Calculated properties

BaAg8 (space group Cmcm) / GGA-PBEsol / shear modulus of elasticity: 22 GPa / modulus of elasticity: 61 GPa
anatase titanium dioxide (space group I4₁/amd) / HSE06+D3 / volume per atom: 11.1 Å3/atom [lab value: volume = 12.01 Å³/atom (diffraction)]
V₂Mo₂O₁₁ (space group Imm2) / r2SCAN+rVV10 (remark: without LO-TO splitting) / maximum zone-center phonon frequency (no LO-TO splitting): 1038 cm^-1
Rh₂Te (space group Fm3̄m) / r²SCAN / magnetization M: 0.00 μB per atom
TiNb₃O₆ (space group P6₃22) / r2SCAN+U (remark: the magnetic order is undecided) / magnetization M: 0.10 μB per atom
Sr6YFe(BO3)6 (space group R-3) / r2SCAN+U / shear modulus of elasticity: 48 GPa / modulus of elasticity: 122 GPa
FeCoBe6 (space group Fm-3m) / r²SCAN / volume per atom: 8.6 Å3/atom
(112̄0)-oriented WBSe₃ surface (space group R3m) / r2SCAN+rVV10 / surface energy γ: 1.50 J m-2